Q: What does HSE06@PBE give for InBPAs (Pmn2<sub>1</sub>)?
A: The calculated energy band gap is 0.88 eV.

Task: estimate the DFT (PBEsol) result for Pd<sub>6</sub>CuAl<sub>2</sub> (Fmmm).
Answer: calculated energy band gap 0.00 eV

Q: What does HSE06 hybrid DFT give for ScBi2O4Cl (P4/mmm)?
A: The calculated energy band gap is 2.68 eV.

Q: What does HSE06 hybrid DFT give for chalcopyrite cadmium silicon arsenide?
A: The calculated energy band gap is 1.48 eV.
Measurements on it find a band gap of 1.55 eV.

Q: What does TM give for FeCoCd (P6<sub>3</sub>/mmc)?
A: The calculated energy band gap is 0.00 eV.

Task: estimate the TASK result for YbFCl (P4/nmm) (remark: 4f levels left out).
Answer: calculated energy band gap 7.84 eV

Q: What does r²SCAN+D3(BJ) give for TiMo<sub>3</sub>S<sub>6</sub>Te<sub>2</sub> (P3m1) ((0001) in-plane biaxial strain of -1.6%)?
A: The calculated energy band gap is 0.00 eV.

Q: What does r²SCAN+SOC give for Pt<sub>2</sub>Al (P6<sub>3</sub>/mmc)?
A: The calculated energy band gap is 0.00 eV.

Task: estimate the LDA+SOC result for gray arsenic (P = 0.5 GPa).
Answer: calculated energy band gap 0.00 eV
Experiment gives As (amorphous) at ambient pressure a band gap of 1.18 eV (300 K).

Q: What does PBEsol+DMFT give for BaYPdNiO<sub>5</sub> (P4mm)?
A: The calculated energy band gap is 0.00 eV.

Q: What does HSE06 hybrid DFT give for Al<sub>6</sub>Si<sub>5</sub> (R-3c) (P = 20 GPa)?
A: The calculated energy band gap is 0.67 eV.

Q: What does N12-SX give for CsGaSe3 (Cc)?
A: The calculated energy band gap is 2.87 eV.
Experiment gives CsGaSe3 (P21/c) an optical gap of 2.17 eV (at an unstated temperature, by diffuse reflectance, on a powder).

Q: What does HSE06 hybrid DFT give for HfPdAg (I4mm) (-1% uniaxial strain parallel to [110])?
A: The calculated energy band gap is 0.00 eV.

Q: What does HSE06 hybrid DFT give for BaPd<sub>2</sub>Sb<sub>2</sub> (C2/m) (P = 3 GPa)?
A: The calculated energy band gap is 0.00 eV.

Task: estimate the HSE06 hybrid DFT result for Ge<sub>3</sub>Si<sub>2</sub>C (P3m1) ((10-10) in-plane biaxial strain of +2%).
Answer: calculated energy band gap 0.00 eV

Q: What does HSE06 hybrid DFT give for LuSbO4 (I41/amd) (on the lattice of LuVO4) (remark: doubtful: two programs disagree under PBEsol)?
A: The calculated energy band gap is 4.53 eV.

Q: What does r2SCAN meta-GGA give for B2 lithium bromide?
A: The calculated energy band gap is 3.90 eV.
In the lab, LiBr (NaCl structure, Fm-3m) shows a band gap of 7.6 eV.

Task: estimate the PBE0 result for KTaI<sub>6</sub> (C2/m).
Answer: calculated energy band gap 2.45 eV

Task: estimate the r²SCAN+SOC result for Hf<sub>3</sub>AlP (Cmcm).
Answer: calculated energy band gap 0.00 eV

Q: What does r2SCAN meta-GGA give for Zn3Pb5Se4Te4 (Cm)?
A: The calculated energy band gap is 0.96 eV.

Q: What does rev-vdW-DF2 give for CdBi2S4 (R-3m) (+1.5% uniaxial strain along [1-100], other dimensions held)?
A: The calculated energy band gap is 0.74 eV.

Task: estimate the DFT-LDA result for MoPtCo (P2<sub>1</sub>/m).
Answer: calculated energy band gap 0.00 eV

Task: estimate the r²SCAN0 result for Fr<sub>2</sub>HfH<sub>6</sub> (P-3m1).
Answer: calculated energy band gap 4.36 eV

Task: estimate the HISS result for Ba<sub>2</sub>In<sub>3</sub>GaO<sub>8</sub> (P3).
Answer: calculated energy band gap 3.93 eV

Task: estimate the PBEsol0 result for HfGe<sub>3</sub>O<sub>8</sub> (P2).
Answer: calculated energy band gap 5.36 eV

Task: estimate the HSE03 result for Ba<sub>4</sub>Zn<sub>6</sub>TlSiSn<sub>8</sub> (I-42m).
Answer: calculated energy band gap 0.00 eV

Q: What does optB86b-vdW give for CaAuBi (P63mc) (+3% biaxial strain in the (0001) plane, other dimensions held)?
A: The calculated energy band gap is 0.00 eV.

Q: What does HSE06 hybrid DFT give for Hg3Zn3SSe5 (P3m1) (+2.4% biaxial strain in the (0001) plane)?
A: The calculated energy band gap is 0.63 eV.

Task: estimate the DFT-LDA result for Nb<sub>2</sub>V<sub>2</sub>Pt (P2/m).
Answer: calculated energy band gap 0.00 eV

Q: What does r2SCAN meta-GGA give for HfRh2Cu (P4/mmm)?
A: The calculated energy band gap is 0.00 eV.

Q: What does DD-RSH-CAM give for H-type lanthanum disilicate (+1.5% uniaxial strain parallel to [010])?
A: The calculated energy band gap is 8.55 eV.

Q: What does HSE06 hybrid DFT give for 4H-silicon carbide (+3% shear, axes [1-100] and [11-20])?
A: The calculated energy band gap is 2.92 eV.
Experimentally, unstrained SiC (4H, P63mc) has a band gap of 3.2 eV (298 K).